Computed values

Compound & Symmetry & Case & expt. & Functional & Calculated smallest direct gap [eV] \\
\hline
orthorhombic ordered HfSn$_{0.5}$Ge$_{0.5}$O$_{4}$ & Immm, No. 71 & -2.4% uniaxial strain parallel to [100] & - & HSE06@PBE & 3.966 \\
Ba2ZrHfO6 & P4/mmm & - & - & MS2 & 3.699 \\
trigonal ordered Si$_{0.5}$Ge$_{0.5}$ & P3m1, No. 156 & -0.75% uniaxial strain parallel to [0001] & - & HSE06@PBE & 0.912 \\
galena (lead monosulfide) & Fm$\bar{3}$m, No. 225 & - & smallest direct gap = 0.41 eV (rocksalt, 300 K, direct) & WC & 0.377 \\
CuPt-ordered GaP$_{0.5}$As$_{0.5}$ & - & +0.8% uniaxial strain parallel to [0001] & GaP0.5As0.5 (alloy, F-43m): smallest direct gap = 2.04 eV (polycrystal, 1e+17 carriers per cm³, 300 K, electroreflectance) & HSE & 1.574 \\
orthorhombic ordered Ba$_{0.5}$Sr$_{0.5}$TiO$_{3}$ & Amm2, No. 38 & - & Ba0.5Sr0.5TiO3 (alloy, Pm-3m): smallest direct gap = 3.96 eV (film, optical transmittance) & GGA-PBEsol & 2.303 \\
γ-Si3N4 & Fd-3m & -0.75% biaxial strain in the (001) plane & unstrained Si3N4 (cubic spinel, Fd-3m): band gap = 4.8 eV (powder, soft X-ray absorption and emission spectroscopy) & HSE06@PBE & 4.738 \\
wurtzite GeC & P63mc & started as wurtzite & - & HSE06@PBE & 3.906 \\